DFT results

barium calcium titanium oxide (BaCaTi₂O₆) (R3m)
functional: rigid-ion Morse (force field)
remark: doubtful
G_Hill: 95.53 GPa
polycrystalline Young's modulus (Hill): 241.0 GPa
elastic tensor component C11: 251.4 GPa
elastic tensor component C12: 126.8 GPa
elastic tensor component C44: 127.2 GPa
Poisson's ratio (Hill): 0.261

tantalum zinc boride (TaZnB₄) (Pmmm), on the lattice of TaAlB4
functional: MACE-MPA-0 (machine-learned potential)
G_Hill: 106.2 GPa
polycrystalline Young's modulus (Hill): 280.6 GPa

ordered Sc₀.₈₇₅Al₀.₁₂₅N (C2/m)
functional: SevenNet-0 (machine-learned potential)
G_Hill: 106.1 GPa
polycrystalline Young's modulus (Hill): 268.8 GPa
Poisson's ratio (Hill): 0.267
longitudinal wave speed c_L in a polycrystal: 8.864 km s⁻¹
speed of sound (shear waves, polycrystal): 4.998 km s⁻¹
θ_D from the mean sound velocity: 742.3 K

rock-salt AgBr (Fm-3m), started as P21/m
functional: GGA-PBEsol
G_Hill: 10.51 GPa
polycrystalline Young's modulus (Hill): 29.56 GPa
relative energy (rocksalt phase = 0): 0.03 meV/atom
Poisson's ratio (Hill): 0.406
longitudinal wave speed c_L in a polycrystal: 3.123 km s⁻¹
speed of sound (shear waves, polycrystal): 1.241 km s⁻¹
experiment: shear modulus = 8.78 GPa (rock salt, single crystal, 300 K, Hill average of measured single-crystal constants, ultrasonic pulse), Young's modulus = 25.3 GPa, Poisson's ratio = 0.397 (NaCl type, polycrystal, Voigt average from single-crystal elastic constants), longitudinal speed of sound = 2.9 km/s

periclase (MgO)
functional: rigid-ion Morse (force field)
G_Hill: 101.0 GPa
polycrystalline Young's modulus (Hill): 252.5 GPa
elastic tensor component C11: 295.3 GPa
elastic tensor component C12: 105.1 GPa
elastic tensor component C44: 105.1 GPa
Poisson's ratio (Hill): 0.250
experiment: shear modulus = 131 GPa (periclase, 298 K, VRH aggregate from single-crystal moduli), Young's modulus = 310 GPa (ceramic, 298 K), C11 = 294 GPa (cubic), C12 = 92 GPa (single crystal), C44 = 148 GPa (periclase, single crystal, 298 K), Poisson's ratio = 0.18 (cubic)

wurtzite HgTe (P63mc)
functional: GGA-PBE
G_Hill: 12.79 GPa
polycrystalline Young's modulus (Hill): 34.08 GPa
elastic tensor component C11: 52.31 GPa
elastic tensor component C12: 28.07 GPa
elastic tensor component C13: 20.47 GPa
elastic tensor component C33: 61.86 GPa
experiment: HgTe (F-43m): shear modulus = 14.7 GPa, Young's modulus = 39.4 GPa (290 K, Hill average from single-crystal stiffnesses)

antiperovskite Mn₃GaC
functional: r²SCAN
remark: doubtful
G_Hill: 86.80 GPa
polycrystalline Young's modulus (Hill): 212.1 GPa
elastic tensor component C11: 271.9 GPa
elastic tensor component C12: 54.44 GPa
elastic tensor component C44: 74.62 GPa
Poisson's ratio (Hill): 0.222

wurtzite CdSe (P63mc)
functional: PET-OMat-S (machine-learned potential)
G_Hill: 15.83 GPa
polycrystalline Young's modulus (Hill): 42.53 GPa
elastic tensor component C11: 67.70 GPa
elastic tensor component C12: 37.61 GPa
elastic tensor component C13: 30.32 GPa
elastic tensor component C33: 74.53 GPa
experiment: shear modulus = 15.3 GPa, Young's modulus = 50 GPa, C11 = 74.1 GPa (hexagonal, single crystal, constant electric field), C12 = 46.1 GPa (wurtzite), C13 = 39.3 GPa (at room temperature, on a single crystal), C33 = 83.6 GPa (hexagonal, single crystal, constant electric field)